Simulation summary

monoclinic Al2WN4 [Pc] was studied in r2SCAN meta-GGA, where its magnetization M equals 0.0 μ_B/atom.
Within r2SCAN meta-GGA, Ta3FeRu4 [Pbam] is found to have a rigidity modulus of 101 GPa and a Young's modulus E of 267 GPa.
monoclinic Ba3Sb2P4 [P21/m] was studied in r2SCAN meta-GGA, where its enthalpy of formation equals -0.9 eV/atom.
monoclinic Be3Te8SeO16F12 [Pm] was studied in HSE06+D3, where its theoretical lowest direct bandgap equals 5.18 eV, its density ρ equals 4.70 g/cm^3 and its E_hull (compound itself excluded from the hull) equals 26 meV/atom.
Within r²SCAN+U+rVV10, monoclinic MnNH·NH3 [P21/c] is found to have a rigidity modulus of 14 GPa and a Young's modulus E of 35 GPa.
tetragonal ordered K0.5Na0.5Se [P-421m] was studied in r²SCAN+rVV10, where its theoretical lowest direct bandgap equals 1.82 eV.
SrCoSb2S5 [P-1] was studied in r2SCAN meta-GGA, where its magnetization M equals 0.0 μ_B/atom.
Within r²SCAN+U, triclinic NiAl3O4(OH)4 [P-1] (remark: the magnetic order is undecided) is found to have a maximum on-site magnetic moment of 0.99 μ_B, a saturation magnetisation μ_0M_s of 0.10 T and an energy by which FM order is favored over the best competing order of 0.0 meV per magnetic atom.
triclinic RuV2O5 [P-1] was studied in r²SCAN+U (remark: the magnetic order is undecided), where its magnetization M equals 0.2 μ_B/atom.
Within HSE06 hybrid DFT, BiNbO4 [Cc] is found to have a theoretical lowest direct bandgap of 4.62 eV and a theoretical band gap including spin-orbit coupling of 3.93 eV. Experiment gives BiNbO4 (P-1) a band gap of 3.36 eV (powder, diffuse reflectance). Experiment gives BiNbO4 (Pnna) a band gap of 3.08 eV (powder, diffuse reflectance).
orthorhombic RbBi3S5 [Pnma] was studied in derived from G0W0 from HSE06, where its band gap increase from HSE06 to G0W0 equals 0.24 eV.
Within r2SCAN meta-GGA, ZrBe12 [I4/mmm] is found to have a density ρ of 2.81 g/cm^3, an E_hull (compound itself excluded from the hull) of 46 meV/atom, an E_coh of 4.12 eV/atom and a Fermi-level density of states of 0.19 per eV per atom.
monoclinic SrC3 [Pm] was studied in r²SCAN+rVV10, where its density ρ equals 3.29 g/cm^3, its E_hull (compound itself excluded from the hull) equals 10 meV/atom, its E_coh equals 6.39 eV/atom and its Fermi-level density of states equals 0.27 per eV per atom.
Within r2SCAN meta-GGA, LaLu2N3 [P-3m1] is found to have a cell volume per atom of 15 Å³ per atom.
monoclinic VSbF8 [C2/m] was studied in r²SCAN+rVV10, where its maximum on-site magnetic moment equals 1.42 μ_B, its saturation magnetisation μ_0M_s equals 0.00 T and its energy by which FM order is favored over the best competing order equals -1 meV per magnetic atom.
Within r²SCAN+rVV10, monoclinic Ti3NbAs5 [Cm] is found to have a density ρ of 6.36 g/cm^3, an E_hull (compound itself excluded from the hull) of 42 meV/atom, an E_coh of 4.98 eV/atom and a Fermi-level density of states of 0.59 per eV per atom.